formula; symmetry; system; functional; remark; result; measured
Ag2 Be1 Br1 I3; Cm; -; rSCAN; doubtful: it includes the strain energy of another functional's geometry; excess enthalpy over a mechanical mixture of I-42m BeAg2I4 and I-42m BeAg2Br4 0.686 meV per atom; -
Cs2Pb2I3Cl2Br; Amm2; -; BEEF-vdW; -; direction-averaged hole mass mh (harmonic mean) 0.276 m_0; -
Cl1 O3 Sc1 Sr2; P4/nmm; +3% [110] uniaxial strain, lateral dimensions fixed; DFT (r2SCAN); -; "wavenumber of the lowest-lying optical phonon at the Brillouin zone centre (negative if imaginary) 21.32 1/cm; orientationally averaged electronic relative permittivity εr,∞ 3.534; directionally averaged long-wavelength refractive index 1.880"; -
C1 O3 Sr1; R3m; uniaxial [1-100] strain of +2%; DFT (PBEsol); -; average volume per atom 12.7 Å^3/atom; unstrained C1 O3 Sr1 (Pnma): volume 12.84 Å³/atom (diffraction)
ordered Mg0.75Hg0.25O; Pmmm; -; mBJ; -; electron effective mass 0.35 m_0; -
Al1 C2 Mo4 Ti1; P-6m2; -; hybrid DFT (HSE06); -; average volume per atom 13.3 Å^3/atom; -
As1 Be1 Li1; P6_3/mmc; -; revTPSS; -; near-Fermi-level density of states (DOS, window half-width ≈ 0.2 eV) 0.099 states/eV per atom; -
Bi1 Hf1 Zn1; P4/nmm; -; r2SCAN+SOC; -; average volume per atom 22.3 Å^3/atom; -
ordered MgS0.5Se0.5; P-4m2; -; DFT (PBEsol); -; average volume per atom 24.7 Å^3/atom; -
Al2 Mg1 Te4; I-4; -; N12; -; average volume per atom 31.9 Å^3/atom; -
Ca3PtO4; I4/mmm; -; hybrid DFT (HSE06); without LO-TO splitting; maximum zone-center phonon frequency (no LO-TO splitting) 746 1/cm; -
Ag2 Mg1 S1 Se3 Sn1; Cm; -; DFT (r2SCAN); -; wavenumber of the lowest-lying optical phonon at the Brillouin zone centre (negative if imaginary) 35.76 1/cm; -
NbSi2; Cmcm; -; hybrid DFT (HSE06); -; average volume per atom 14.8 Å^3/atom; NbSi2 (P6222): volume 14.60 Å³/atom (diffraction)
Ag2 Ca1 Ge2; I4/mmm; uniaxial [110] strain of +1%; DFT (PBEsol); -; theoretical E_gap 0.00 eV; -
Al2 Co2 Ti1; I4/mmm; P = 4 GPa; hybrid DFT (HSE06); doubtful: it relaxed to a cell whose proportions differ from the given one's by over 8%; theoretical E_gap 0.00 eV; -
In2Ga2SbAs3; P4mm; -; DFT (r2SCAN); -; "near-Fermi-level density of states (DOS, window half-width ≈ 0.4 eV) 0.342 states/eV per atom; highest zone-center phonon frequency of the computed cell 241.0 1/cm"; -
Cs1 F6 Li1 Sn1; P312; -; SevenNet-0 (machine-learned potential); -; "GH 9.78 GPa; polycrystalline Young's modulus (Hill) 25.47 GPa; C11 39.52 GPa; C12 16.59 GPa; C13 13.18 GPa; C33 30.83 GPa"; -
Ag5 Cu3; P4/mmm; uniaxial [110] strain of -0.75%; EAM (force field); -; average volume per atom 15.0 Å^3/atom; -
Ca4 O5 Pb1; I4/m; -; SevenNet-l3i5 (machine-learned potential); -; bulk modulus B0 95 GPa; -
Ge1 Si2; Imma; uniaxial [010] strain of +1%; revTPSS; -; "strain-induced change in total energy 0.942 meV per atom; uniaxial stress (+ tensile, − compressive) 1.450 GPa"; -
Mo; R-3m; -; hybrid DFT (HSE06); -; "near-Fermi-level density of states (DOS, window half-width ≈ 0.2 eV) 0.956 states/eV per atom; mean Fermi speed 5.499 10⁵ m/s"; -
Ba1 Ir1 O6 Pd1; P312; -1.6% biaxial strain parallel to (0001); DFT (PBEsol); -; wavenumber of the lowest-lying optical phonon at the Brillouin zone centre (negative if imaginary) 87.67 1/cm; -
Br1 Cs2 I3 Sn1; Immm; -; PET-OMat-S (machine-learned potential); without LO-TO splitting; maximum zone-center phonon frequency (no LO-TO splitting) 84 1/cm; -
Ni6 Rh3 Sc1 Y2; C2/m; -; DFT (r2SCAN); -; "Sc–neighbour distance averaged over the 12 closest atoms 2.688 angstrom; Y–neighbour distance averaged over the 12 closest atoms 2.751 angstrom"; -